Calculated properties

PBEsol+D3 run on Ca5S4Se [C2/m], (010) surface, 4.0 Å film finished: theoretical electronic band gap = 3.19 eV
HSE run on Pd2AgSn4 intermetallic [R-3m], (10-11) slab, 7.5 Å film finished: theoretical electronic band gap = 0.00 eV
HSE run on MoNi8 [I4/mmm], (100) surface, 11.2 Å film finished: theoretical electronic band gap = 0.00 eV
rVV10 run on ZrHfSe3Te [C2/m], isolated sheet, 3 layers (remark: doubtful: the gap is so narrow that the bands may be crossed or inverted) finished: theoretical electronic band gap = 0.09 eV
HSEsol run on ZrP2O6F2 [P-3m1], sheet, 1 layer finished: theoretical electronic band gap = 6.07 eV
HSE12s run on LaSF (lanthanum fluorosulfide) [P-6m2], (11-20) slab, 4.1 Å film finished: theoretical electronic band gap = 2.60 eV [lab value: bulk LaSF (P4/nmm): optical gap 2.8 eV (at an unstated temperature)]
HSE run on RbAlS2 [C2/c] finished: theoretical electronic band gap = 4.38 eV
r²SCAN run on ScAu intermetallic, thin film exposing the (110) face, about 14 Å thick, with Li for the outermost Sc finished: theoretical electronic band gap = 0.00 eV
HISS run on Sc2Se3 (scandium(III) selenide) [Fddd], (010) slab, 10.7 Å film finished: theoretical electronic band gap = 2.16 eV [lab value: bulk Sc2Se3 (Fddd): band gap 2.13 eV]
HSE12 run on SrLaGaO4 (strontium lanthanum gallate) [I4mm] finished: theoretical electronic band gap = 5.28 eV
HSE run on SnC2Si5 [P-42m] finished: theoretical electronic band gap = 0.00 eV
HSE run on YbFe4Ge2 [P42/mnm], (100) surface, 7.1 Å film finished: theoretical electronic band gap = 0.00 eV